DFT results

HgB$_{2}$SnO$_{6}$ (R$\bar{3}$), neutral point defect B$_{\mathrm{Hg}}$, 40-atom supercell / hybrid DFT (HSE06) / calculated widest gap in the density of states around E$_{F}$: 3.248 eV / calculated ε(lowest unoccupied) − ε(highest occupied): 0.000 eV
BaSr$_{2}$Ti$_{3}$O$_{9}$ (P$\bar{3}$m1), point defect Hf$_{\mathrm{Ti}}$ (site 1 of 2), sublattice concentration 1/6 / hybrid DFT (HSE06) / calculated widest gap in the density of states around E$_{F}$: 3.414 eV / calculated ε(lowest unoccupied) − ε(highest occupied): 3.414 eV
VH4O2Cl2 (C2/m), neutral Cl interstitial, 45-atom cell / LC-ωPBE (remark: not the ground state; doubtful) / calculated widest gap in the density of states around E$_{F}$: 5.677 eV
CsNaTiO$_{3}$ (Cmcm), point defect Br$_{\mathrm{O}}$ (6-fold site), sublattice concentration 1/24 / DD-r2SCANH (remark: doubtful) / calculated widest gap in the density of states around E$_{F}$: 3.966 eV
NaTlS3 (Cm), neutral Na-on-Tl antisite, 30-atom cell / hybrid DFT (HSE06) / calculated widest gap in the density of states around E$_{F}$: 2.127 eV / calculated ε(lowest unoccupied) − ε(highest occupied): 2.127 eV
YScGa$_{2}$N$_{4}$ (P2/m), neutral point defect V$_{\mathrm{Sc}}$, 32-atom supercell / hybrid DFT (HSE06) / calculated widest gap in the density of states around E$_{F}$: 2.654 eV / calculated ε(lowest unoccupied) − ε(highest occupied): 0.000 eV
MnNiF$_{6}$ (R$\bar{3}$), neutral point defect V$_{\mathrm{Ni}}$, 32-atom supercell / DD-RSH-CAM / calculated widest gap in the density of states around E$_{F}$: 3.848 eV / calculated ε(lowest unoccupied) − ε(highest occupied): 0.500 eV / net spin magnetic moment per cell: 16 Bohr magnetons / highest spin magnetic moment among all atomic sites: 2.868 Bohr magnetons
FeSi-type RuSi (P213) / TASK / calculated widest gap in the density of states around E$_{F}$: 0.294 eV / calculated ε(lowest unoccupied) − ε(highest occupied): 0.294 eV [experimental value: band gap 0.31 eV (activated resistivity)]